| crystal | symmetry | case | theory | remark | result | measured |
|---|---|---|---|---|---|---|
| NbIr | #123 | - | r2SCAN | - | unit-cell parameter a 2.863 Å; c 3.868 Å; density 14.93 g/cm3; mean nearest-neighbour distance 2.800 Å | a = 2.85, c = 3.861 Å (diffraction), density 15.2 g/cm³ (L1_0) |
| NbSn3S2Se6 | #10 | uniaxial [001] strain of -1.5% | r2SCAN+rVV10 | - | unit-cell parameter a 6.142 Å; b 3.709 Å; c 13.08 Å; density 5.501 g/cm3; mean nearest-neighbour distance 2.604 Å; shortest S–neighbor distance in the first coordination shell 2.575 Å | - |
| Pb3Zn3S4Te2 | #156 | - | AM05 | doubtful: the gap is so narrow that the bands may be crossed or inverted | calculated bandgap energy 0.12 eV | - |
| cubic BaSi2 | - | - | HSE06 | - | volume 25.2 Å^3/atom | BaSi2 (P-3m1): volume 25.20 Å³/atom (diffraction) |
| Rb2ZnF2I2 | #139 | - | SevenNet-0 (machine-learned potential) | - | formation enthalpy -1.82 eV atom⁻¹ | - |
| NbS2 | #205 | - | PET-OMAD-S (machine-learned potential) | doubtful: it includes the strain energy of another functional's geometry | ΔE (vs. R3m phase) 429.2 meV per atom | - |
| Pd9NiIn2 | #123 | - | r2SCAN | - | electronic DOS in a window of about ±0.4 eV centered on the Fermi energy 0.850 states/eV per atom; spin polarization near EF -24.33 %; maximum spin magnetic moment on a single atom 0.977 Bohr magnetons | - |
| Zn5S2Se2Te | #160 | - | PET-OMat-S (machine-learned potential) | - | formation enthalpy -0.38 eV atom⁻¹ | - |
| Ga2Al2NP3 | #156 | - | r2SCAN | - | Debye temperature from elastic wave velocities 502.5 K | - |
| Ba2Ca2SbBiSe | #107 | - | PBEsol | - | directionally averaged hole effective mass (harmonic mean) 0.361 m₀ | - |
| SnPbSi4CGe5 | #146 | - | optB86b-vdW | doubtful: it includes the strain energy of another functional's geometry | formation enthalpy 0.31 eV atom⁻¹ | - |
| Mo2Ir3Ni3 | P-6m2 | - | HSE06 | - | calculated bandgap energy 0.00 eV | - |